First-principles data

SrLa₄Ni₂N₅ (space group I4/mmm, #139) | r2SCAN (remark: the magnetic order is undecided) | largest atomic moment: 0.36 μB | magnetisation: 0.06 T | size of the spin polarisation at Fermi level: 94 % | lead of parallel spins over the best other order: -1 meV per magnetic atom
MnTa₅N₃ (space group Cm, #8) | r2SCAN | largest atomic moment: 3.39 μB | magnetisation: 0.00 T | size of the spin polarisation at Fermi level: 0.00 % | lead of parallel spins over the best other order: -20.8 meV per magnetic atom
Cr₃OsO₆F₂ (space group Immm, #71) | r2SCAN+rVV10 | largest atomic moment: 2.39 μB | magnetisation: 0.57 T
CoRh₃O₆ (space group Pc, #7) | r2SCAN+U | largest atomic moment: 2.48 μB | magnetisation: 0.23 T | size of the spin polarisation at Fermi level: 99 % | lead of parallel spins over the best other order: 27 meV per magnetic atom
NbMn₄P₅ (space group P6̄m2, #187) | r2SCAN | largest atomic moment: 3.19 μB | magnetisation: 0.00 T | size of the spin polarisation at Fermi level: 0.00 % | lead of parallel spins over the best other order: -23 meV per magnetic atom
ThFeSi (space group P4/nmm, #129) | r2SCAN | largest atomic moment: 1.05 μB | magnetisation: 0.00 T | size of the spin polarisation at Fermi level: 0.00 % | lead of parallel spins over the best other order: -16 meV per magnetic atom
BaNi(SeO₃)₂ (space group R3̄, #148) | r2SCAN+U | largest atomic moment: 1.72 μB | magnetisation: 0.00 T | lead of parallel spins over the best other order: -5 meV per magnetic atom
NiMoO₄ (space group P4̄2₁m, #113) | r2SCAN+U (remark: the magnetic order is undecided) | largest atomic moment: 1.66 μB | magnetisation: 0.36 T | lead of parallel spins over the best other order: 0.4 meV per magnetic atom; vs experiment: NiMoO4 (C2/m): ordered moment = 1.45 μB (for Ni, 1.5 K, neutron powder diffraction)
TiMn₃Co₈Si₄ (space group Pm3̄m, #221) | r2SCAN | largest atomic moment: 3.17 μB | magnetisation: 1.12 T | size of the spin polarisation at Fermi level: 100 % | lead of parallel spins over the best other order: 115 meV per magnetic atom
Y₂TiAl (space group Pmma, #51) | r2SCAN | largest atomic moment: 0.93 μB | magnetisation: 0.00 T | size of the spin polarisation at Fermi level: 0.00 % | lead of parallel spins over the best other order: -22 meV per magnetic atom
Sr₂B (space group P2/m, #10) | r2SCAN (remark: the magnetic order is undecided) | largest atomic moment: 0.05 μB | magnetisation: 0.02 T | size of the spin polarisation at Fermi level: 25 %
FePd2Al3 (space group P4/mmm) | r2SCAN | largest atomic moment: 1.56 μB | magnetisation: 0.00 T | size of the spin polarisation at Fermi level: 0.00 % | lead of parallel spins over the best other order: -204.5 meV per magnetic atom